Computed values

Within r²SCAN+U, BaCo2GeO6 [P2_1] (remark: the magnetic order is undecided) is found to have a largest atomic magnetic moment of 2.79 μB, a magnetisation μ0M of 0.28 T and an E(lowest non-FM order) − E(FM) of -183 meV per magnetic atom.
MoPt3P5 [P-3] was studied in r²SCAN+rVV10, where its largest atomic magnetic moment equals 0.92 μB, its magnetisation μ0M equals 0.04 T, its magnitude of the spin polarisation of the Fermi-level density of states equals 10 % and its E(lowest non-FM order) − E(FM) equals 14 meV per magnetic atom.
CoIr [P4/mmm] was studied in r2SCAN, where its largest atomic magnetic moment equals 1.99 μB, its magnetisation μ0M equals 0.00 T, its magnitude of the spin polarisation of the Fermi-level density of states equals 0.00 % and its E(lowest non-FM order) − E(FM) equals -66 meV per magnetic atom.
Sr2CuNiCoFeN4 [P4mm] was studied in r2SCAN (remark: the magnetic order is undecided), where its largest atomic magnetic moment equals 3.12 μB, its magnetisation μ0M equals 0.01 T, its magnitude of the spin polarisation of the Fermi-level density of states equals 10 % and its E(lowest non-FM order) − E(FM) equals -5 meV per magnetic atom.
YZr2Te3 [Cm] was studied in r²SCAN+rVV10 (remark: the magnetic order is undecided), where its largest atomic magnetic moment equals 0.20 μB, its magnetisation μ0M equals 0.06 T, its magnitude of the spin polarisation of the Fermi-level density of states equals 41 % and its E(lowest non-FM order) − E(FM) equals 1 meV per magnetic atom.
La2VTe4 [Pnma] was studied in r²SCAN+rVV10, where its largest atomic magnetic moment equals 2.61 μB, its magnetisation μ0M equals 0.00 T and its E(lowest non-FM order) − E(FM) equals -23 meV per magnetic atom.
Pt2IrO6 [Pnnm] was studied in r2SCAN (remark: the magnetic order is undecided), where its largest atomic magnetic moment equals 0.40 μB, its magnetisation μ0M equals 0.12 T, its magnitude of the spin polarisation of the Fermi-level density of states equals 92 % and its E(lowest non-FM order) − E(FM) equals 2.2 meV per magnetic atom.
Eu3Cu2Se4 [R-3m] was studied in r2SCAN (remark: the magnetic order is undecided), where its largest atomic magnetic moment equals 6.84 μB, its magnetisation μ0M equals 1.13 T, its magnitude of the spin polarisation of the Fermi-level density of states equals 100 % and its E(lowest non-FM order) − E(FM) equals 1 meV per magnetic atom.
Within r2SCAN, Pt2CoAl [P4/mmm] is found to have a largest atomic magnetic moment of 2.05 μB, a magnetisation μ0M of 0.00 T, a magnitude of the spin polarisation of the Fermi-level density of states of 0.00 % and an E(lowest non-FM order) − E(FM) of -161 meV per magnetic atom.
V2ZnSn2 [C2/m] was studied in r2SCAN, where its largest atomic magnetic moment equals 1.59 μB, its magnetisation μ0M equals 0.00 T, its magnitude of the spin polarisation of the Fermi-level density of states equals 0.00 % and its E(lowest non-FM order) − E(FM) equals -48 meV per magnetic atom.
Sn2VO4F [P2/m] was studied in r²SCAN+rVV10 (remark: the magnetic order is undecided), where its largest atomic magnetic moment equals 1.49 μB, its magnetisation μ0M equals 0.22 T and its E(lowest non-FM order) − E(FM) equals 0.0 meV per magnetic atom.
Within r2SCAN, CoS2 [P6_3/mmc] is found to have a largest atomic magnetic moment of 1.09 μB, a magnetisation μ0M of 0.25 T, a magnitude of the spin polarisation of the Fermi-level density of states of 100 % and an E(lowest non-FM order) − E(FM) of 90 meV per magnetic atom. When CoS2 (cubic pyrite, Pa-3) is measured, the saturation moment per atom is 0.3167 μB (single crystal, 2 K, SQUID magnetometry). When CoS2 (pyrite type, Pa-3) is measured, the ordered moment is 0.9 μB (for Co, neutron diffraction and NMR).
K2SrTc2O5F2 [I4/mmm] was studied in HSE06, where its largest atomic magnetic moment equals 1.53 μB, its magnetisation μ0M equals 0.00 T and its E(lowest non-FM order) − E(FM) equals -395 meV per magnetic atom.
Within r²SCAN+U, Ta2MoO7 [Cm] (remark: the magnetic order is undecided) is found to have a largest atomic magnetic moment of 1.09 μB, a magnetisation μ0M of 0.06 T and an E(lowest non-FM order) − E(FM) of -14 meV per magnetic atom.
Within r²SCAN+U, LaCu2O3 [Cmmm] is found to have a largest atomic magnetic moment of 0.25 μB, a magnetisation μ0M of 0.00 T, a magnitude of the spin polarisation of the Fermi-level density of states of 0.00 % and an E(lowest non-FM order) − E(FM) of -18 meV per magnetic atom.
Within r2SCAN, Mg2MnRuN4 [Cm] is found to have a largest atomic magnetic moment of 2.62 μB, a magnetisation μ0M of 0.16 T and an E(lowest non-FM order) − E(FM) of -22 meV per magnetic atom.